When unstrained PbSe (Fm-3m) is measured, the volume is 28.67 Å³/atom (298 K, diffraction). At the GFN1-xTB (tight binding) level, rock salt lead selenide (-2% uniaxial strain along [111]) shows a mean atomic volume of 26 A^3/atom.